compound, symmetry, system, theory, volume [Å³/atom], experiment
TiSiGeNbO8, I-4m2, -, PBEsol, 11, -
Ge4Si3C, "P3m1, #156", -, GFN1-xTB (tight binding), 20, -
SiGe, Pmma, -1.6% uniaxial strain along [001], PET-MAD-S 1.6 (machine-learned potential), 21, -
ordered Ga0.875Al0.125Sb0.25As0.75, "R3, #146", -, PBEsol, 22, -
1T-RhTe2, P-3m1, -, MACE-MPA-0 (machine-learned potential), 25, RhTe2 (Pa-3): volume 22.27 Å³/atom (diffraction)
NbNiSi2, I-4m2, -, PBE, 14, -
RhCoAl2, "P4/mmm, #123", -, PET-OMat-S (machine-learned potential), 13, -
spinel trisilicon tetranitride, -, -, PBE+D4, 8, "Si3N4 (P63/m): volume 10.39 Å³/atom (150 K, diffraction)"
TiTaSi4, "F222, #22", -, optB86b-vdW, 14, -
CaHgF3, R3c, -, PBEsol, 16, -
CoZnTe2, "P3m1, #156", -, PBEsol, 25, -
AgCu2Sn, Pm, +3.6% uniaxial strain along [001], PBE, 17, -
LuGe2TaO6, P4/mmm, -, MACE-MPA-0 (machine-learned potential), 14, -
L12 Ag3Au, Pm-3m, -, BLYP, 19, -
CuInW2O8, "P2, #3", -, MACE-MPA-0 (machine-learned potential), 12, CuInW2O8 (C2/c): volume 11.68 Å³/atom (diffraction)
Ba3Nb2SnO9, P4/mmm, at 4 GPa, PBE, 14, -